Measurements on bulk AgGaP2Se6 (α, orthorhombic, Pbca) find a band gap of 2.6 eV. According to DFT-LDA, a sheet of AgGaP2Se6 [P-31c] (2 layers) has a computed Eg^dir of 0.778 eV. As measured, BaCu2Se2 (Pnma) has an optical gap of 1.8 eV (roughly, at room temperature, by optical transmission and diffuse reflectance, on a polycrystal). At the r2SCAN meta-GGA level, BaCu2Se2 [P-3m1] shows a computed Eg^dir of 0.932 eV.